Computed values

At the HSE level, the (1 0 1) surface plane of AlTi₅Sb₂ [I4/mcm] (thickness t = 6.9 Å) shows a calculated Eg of 0.00 eV.

At the HSEsol level, MgLaRhGe2 [I-4m2] shows a calculated Eg of 0.00 eV.

At the BLYP level, MnInAl₂Zn₂S₈ [C2/m] shows a calculated Eg of 0.00 eV.

According to HISS, NbW2Al [Immm] (remark: doubtful: it relaxed to a cell whose proportions differ from the given one's by over 8%) has a calculated Eg of 0.00 eV.

According to N12, the (1 0 0) surface plane of Mo₆Ti [Fmmm] (thickness t = 7.8 Å) has a calculated Eg of 0.00 eV.

According to HSE, Ga₅N₂P₂Sb [R3m] has a calculated Eg of 0.00 eV.

At the HSE level, the (112̄0) surface plane of Rb₄SSe [R3̄m] (thickness t = 11.0 Å) shows a calculated Eg of 2.34 eV.

According to HSE, the (11-20) surface of Zr2TaSiC4 [P3m1] (6.8 Å film) has a calculated Eg of 0.44 eV.

According to PBEsol+DMFT, Pd₆CoSb [P4/mmm] has a calculated Eg of 0.00 eV.

According to HSE06+D3(BJ), ScBi7O4S8 [I4mm] has a calculated Eg of 1.15 eV.

At the HISS level, the (1 0 0) surface plane of GaAg₂Sr₂ [C2/c] (thickness t = 15.0 Å) shows a calculated Eg of 0.00 eV.

According to r²SCAN, Y3IrO [Cmcm] has a calculated Eg of 0.00 eV.

According to GGA-PBEsol, the (1 0 0) surface plane of Bi₂Mn₂Ba [I4/mmm] (thickness t = 9.1 Å) (remark: not the ground state) has a calculated Eg of 0.00 eV.

At the r2SCAN+SOC level, Zn₂LaMg₂ [I4/mmm] shows a calculated Eg of 0.00 eV.

At the r²SCAN level, the (0 1 0) surface plane of orthorhombic Cu₂GeSe₃ (thickness t = 5.8 Å) shows a calculated Eg of 0.00 eV. When bulk Cu2GeSe3 (Imm2) is measured, the band gap is 0.78 eV.

At the HSEsol level, the (112̄0) surface plane of KHBr₂ [P6₃/mmc] (thickness t = 10.2 Å) shows a calculated Eg of 5.59 eV.

At the r2SCAN+SOC level, the (0 0 1) surface plane of BiLuO₄ [P2/c] (thickness t = 10.8 Å) shows a calculated Eg of 1.29 eV.

According to r2SCAN+D3(BJ), the (0 1 0) surface plane of Al₂AsSb [Pmc2₁] (thickness t = 21.7 Å) has a calculated Eg of 1.05 eV.

According to HSEsol, Al₅Ga₄Zn [P2/m] has a calculated Eg of 0.00 eV.

According to HISS, PbFCl-type NdSeF has a calculated Eg of 1.96 eV.

According to GGA-PBEsol, Mg2ScCd [I4/mmm] has a calculated Eg of 0.00 eV.

At the GGA-PBEsol level, the (101̄0) surface plane of Sn₆AuPt₂ [P3̄1m] (thickness t = 17.3 Å) shows a calculated Eg of 0.00 eV.

At the r²SCAN level, the (0 1 0) surface plane of AgPd₅ [Cmmm] (thickness t = 17.6 Å) shows a calculated Eg of 0.00 eV.

According to HSE, the (0 1 0) surface plane of GaNi₄Ta [C2/m] (thickness t = 7.8 Å) has a calculated Eg of 0.00 eV.